First-principles data

formula & symmetry & case & theory & remark & calculated energy gap [eV] & measured \\
\hline
CrGe$_{2}$ (chromium germanide) & Pnma & - & DFT (LDA) & - & 0.00 & - \\
K$_{6}$AsBi & P$\bar{6}$m2 & (11$\bar{2}$0) facet, d$_{slab}$ = 11.9 Å & DFT-HSE06 & - & 0.44 & - \\
YbB$_{6}$ (ytterbium hexaboride) & Pm$\bar{3}$m & (110) facet, d$_{slab}$ = 8.7 Å & DFT-HSE06 & 4f levels left out & 0.00 & bulk YbB6 (cubic hexaboride (CsCl-type arrangement), Pm-3m): band gap 0.32 eV (single crystal, 30 K, ARPES with K-dosing and non-parabolic dispersion fits) \\
BaCuAs (barium copper arsenide) & I4$_{1}$md & (110) facet, d$_{slab}$ = 4.7 Å & DFT-r2SCAN & - & 0.26 & - \\
Fr$_{2}$NaFeCl$_{6}$ (francium sodium iron chloride) & Fm$\bar{3}$m & (110) facet, d$_{slab}$ = 11.0 Å & DFT-PBEsol & - & 0.15 & - \\
Sc2Rh3Ga & P-3m1 & (10-10) surface, 3.8 Å film & DFT-PBEsol & - & 0.00 & - \\
NiAs-type CoS & P63/mmc & (10-10) surface, 11.4 Å film & DFT (LDA) & - & 0.00 & - \\
K$_{2}$SiP$_{2}$ & Ibam & - & DD-RSH-CAM & - & 2.34 & - \\